| formula | symmetry | case | measured | method | remark | result |
|---|---|---|---|---|---|---|
| Sc2Hf2O5Se2 | I4/mmm | - | - | vdW-DF-C09 | - | calculated direct gap Eg,dir 1.408 eV |
| InGaO3 II | - | -0.8% biaxial strain in the (11-20) plane | unstrained InGaO3 (β-Ga2O3 type, C2/m): band gap = 3.3 eV (approximate) | DFT-LDA | - | calculated direct gap Eg,dir 1.746 eV |
| orthorhombic K2CaH3F | Immm | -1% biaxial strain in the (001) plane | - | HSE06 hybrid DFT | - | calculated direct gap Eg,dir 4.524 eV; elastic strain energy 0.841 meV atom⁻¹; avg. in-plane stress (+ = tension) -0.702 GPa |
| tetragonal LiCd2GaTe4 | I-42m | at 3 GPa | - | DD-RSH-CAM | - | calculated direct gap Eg,dir 2.605 eV |
| BeZn3TeS3 | R3m | - | - | HSE06 hybrid DFT | - | calculated direct gap Eg,dir 2.502 eV |
| trigonal CsNaAsH | P3m1 | - | - | DSH | - | calculated direct gap Eg,dir 2.344 eV |
| orthorhombic Ca2Y2AgAuTe6 | Amm2 | +2% biaxial strain in the (001) plane, other dimensions held | - | HSEsol | - | calculated direct gap Eg,dir 1.550 eV |
| orthorhombic B2NP | Pmn21 | - | - | HSE06 hybrid DFT | - | calculated direct gap Eg,dir 1.618 eV |
| monoclinic LaHO2 | P21/m | - | - | HSE12s | - | calculated direct gap Eg,dir 5.854 eV |
| SnPb3STeSe2 | Pmm2 | -1% uniaxial strain along [100] | - | HSE06 hybrid DFT | - | calculated direct gap Eg,dir 0.703 eV |
| tetragonal Zn3S2Se | I-4m2 | - | - | HSE06 hybrid DFT | - | calculated direct gap Eg,dir 2.952 eV |
| wurtzite InP | - | +3% shear strain between [11-20] and [0001] | InP (P63mc): band gap = 1.42 eV (nanostructure, 300 K, photoluminescence) | HSE06 hybrid DFT | - | calculated direct gap Eg,dir 1.384 eV; elastic strain energy 2.128 meV atom⁻¹; shear component of the stress tensor 0.884 GPa |
| hexagonal K3Bi | P63/mmc | on the lattice of K3Sb | - | WC | - | calculated direct gap Eg,dir 0.197 eV |
| cubic Na3LuO3 | Pm-3m | - | - | r2SCAN0 | - | calculated direct gap Eg,dir 4.041 eV |
| cubic NaMgAs | F-43m | on the lattice of NaMgSb | - | DFT (PBEsol) | - | calculated direct gap Eg,dir 0.168 eV |
| trigonal MgZn2O3 | P-3m1 | - | MgZn2O3 (alloy, P63mc): band gap = 3.99 eV (film, optical transmission) | r2SCAN50 | - | calculated direct gap Eg,dir 7.278 eV |
| tetragonal CsAgPo | P4/nmm | - | - | CAM-B3LYP+SOC | - | calculated direct gap Eg,dir 2.426 eV |
| Ba2HfSe4 | I4/mmm | +1% biaxial strain in the (001) plane | - | HSE06 hybrid DFT | - | calculated direct gap Eg,dir 1.405 eV; elastic strain energy 2.103 meV atom⁻¹; avg. in-plane stress (+ = tension) 1.053 GPa |
| orthorhombic Ba2SnS4 | Ama2 | - | - | HSE06 hybrid DFT | - | calculated direct gap Eg,dir 3.550 eV; harmonic mean of the directional hole effective masses 0.820 mₑ |
| RbAgI2O6 | Pm | - | - | DFT (PBEsol) | - | calculated direct gap Eg,dir 2.109 eV |
| tetragonal Sc2GaAlN4 | P4mm | - | - | DFT-LDA | doubtful: the gap is so narrow that the bands may be crossed or inverted | calculated direct gap Eg,dir 0.121 eV |
| cubic TiOsIrIn | F-43m | - | - | HSE06 hybrid DFT | doubtful | calculated direct gap Eg,dir 0.533 eV |
| Sn3SeS5 | R3 | -2.25% uniaxial strain along [11-20], other dimensions held | - | GW (G0W0@r2SCAN) | - | calculated direct gap Eg,dir 2.372 eV |
| tetragonal InGa2N3 | I-4m2 | - | - | HSE06 hybrid DFT | - | calculated direct gap Eg,dir 1.849 eV |
| triclinic CsYIn2I4Br2 | P1 | -1% uniaxial strain along [001] | - | r2SCAN0 | - | calculated direct gap Eg,dir 3.999 eV |
| orthorhombic Ca4OS3 | Pmn21 | +2.4% shear strain between [100] and [010] | - | DFT-LDA | - | calculated direct gap Eg,dir 2.671 eV |
| orthorhombic CaGa2O4 | Cmcm | - | - | DSH | - | calculated direct gap Eg,dir 5.632 eV |
| In4Ga3P3As4 | R3m | -1.5% uniaxial strain along [0001] | - | PBE0 | - | calculated direct gap Eg,dir 1.379 eV; elastic strain energy 2.212 meV atom⁻¹; stress along the uniaxial loading direction (positive for tension) -1.897 GPa |
| SrW2O6 | C2/m | -1% biaxial strain in the (001) plane | - | HSE06 hybrid DFT | - | calculated direct gap Eg,dir 2.601 eV; elastic strain energy 2.752 meV atom⁻¹; avg. in-plane stress (+ = tension) -3.148 GPa |
| trigonal ScAuS2 | P3m1 | - | - | HISS+SOC | - | calculated direct gap Eg,dir 2.799 eV |
| tetragonal NaRbSe | P4/nmm | - | - | rMS-RPBEl | - | calculated direct gap Eg,dir 1.884 eV |
| cubic Mg4TeSe3 | Pm-3m | - | - | HSE06 hybrid DFT | - | calculated direct gap Eg,dir 2.012 eV |